DFT results

When a free-standing 2D crystal of ordered W$_{0.5}$Mo$_{0.5}$S$_2$ is calculated with r2SCAN (remark: without LO-TO splitting), the top zone-centre optical mode is 456 1/cm. When HfZrCSe (R3m) (-1.2% biaxial strain in the (0001) plane) is calculated with PBEsol (remark: doubtful), the average electron speed at the Fermi level is 5.296 10⁵ m/s. We ran vdW-DF-cx on Sn$_2$BiTaO$_6$ (R$\bar{3}$) and found that its hole eff. mass (directional harmonic avg.) is 0.553 m_0. When beta-GaS (P63/mmc) (-2.25% biaxial strain in the (0001) plane) is calculated with PBE+D3 (remark: without LO-TO splitting), the top zone-centre optical mode is 381 1/cm. As measured, unstrained GaS (β, P63/mmc) has a highest zone-centre phonon of 360.7 cm⁻¹ (298 K, A1g mode, Raman). When Ta$_2$Ru$_3$Al$_3$ (Pmmm) (in the Ta$_2$Ru$_3$Co$_3$ lattice) is calculated with PBEsol, the density of electronic states g(E) within roughly 0.2 eV on either side of the Fermi level is 0.708 states/eV per atom. We ran PBE on Ti$_3$C$_2$Si (P6$_3$/mmc) and found that its cell volume per atom is 12.1 Å3/atom. When Ti3C2Si (P63/mmc) is measured, the volume is 11.89 Å³/atom (diffraction). We ran SevenNet-l3i5 (machine-learned potential) on Nb$_3$N$_2$ (R$\bar{3}$m) and found that its polycrystalline shear modulus in the Voigt-Reuss-Hill approximation is 66.55 GPa, its VRH Young's modulus is 179.2 GPa, its elastic stiffness c11 is 281.0 GPa, its elastic stiffness c12 is 117.0 GPa, its elastic stiffness c13 is 167.0 GPa and its elastic stiffness c33 is 294.0 GPa. We ran PET-MAD-S 1.6 (machine-learned potential) on PtPb$_4$ (Ccce) and found that its bulk modulus K is 39 GPa.